First-principles data

Task: estimate the DFT-PBEsol result for monoclinic Nb5Hf (C2/m, #12) (in the Nb5V lattice) (remark: without LO-TO splitting).
Answer: ω_max(Γ) 220 cm^-1

Task: estimate the PET-OMAD-S (machine-learned potential) result for In4AlP5 (R3m) (remark: without LO-TO splitting).
Answer: ω_max(Γ) 427 cm^-1

Task: estimate the DFT-PBEsol result for rhombohedral MgWCl6 (R-3, #148) (remark: without LO-TO splitting).
Answer: ω_max(Γ) 360 cm^-1

Task: estimate the DFT-PBEsol result for orthorhombic WMoO4 (Imm2, #44) (remark: without LO-TO splitting).
Answer: ω_max(Γ) 805 cm^-1

Task: estimate the DFT-PBEsol result for 2H delafossite AgAlO2 (under biaxial strain of +1% in the (0001) plane) (remark: without LO-TO splitting).
Answer: ω_max(Γ) 769 cm^-1
In experiments on unstrained AgAlO2 (3-layer polytype, R-3m), the highest zone-centre phonon is 711 cm⁻¹ (powder, Raman).

Q: What does DFT (LDA) give for cubic ZnNi2Sb (Fm-3m, #225) (remark: without LO-TO splitting)?
A: The ω_max(Γ) is 189 cm^-1.

Q: What does DFT-PBEsol give for CaV2O6 (C2/m) (-0.5% uniaxial strain along [001]) (remark: without LO-TO splitting)?
A: The ω_max(Γ) is 994 cm^-1.
Measurements on unstrained CaV2O6 (C2/m) find a highest zone-centre phonon of 958 cm⁻¹ (powder, Raman spectroscopy).

Q: What does SevenNet-l3i5 (machine-learned potential) give for cubic TiMo3CN3 (Pm-3m, #221) (remark: without LO-TO splitting)?
A: The ω_max(Γ) is 399 cm^-1.

Q: What does rVV10 give for monoclinic Sn3Se4TeS (Cm, #8) (remark: without LO-TO splitting)?
A: The ω_max(Γ) is 251 cm^-1.

Q: What does DFT-r2SCAN give for Sc2Te3 (C2/c) (at 2 GPa) (remark: without LO-TO splitting)?
A: The ω_max(Γ) is 266 cm^-1.

Task: estimate the DFT-PBEsol result for tetragonal Cs2Ba2AsSb (P4mm, #99) (remark: without LO-TO splitting).
Answer: ω_max(Γ) 117 cm^-1

Q: What does SevenNet-0 (machine-learned potential) give for ZrPtIn (P-62m) (remark: without LO-TO splitting)?
A: The ω_max(Γ) is 167 cm^-1.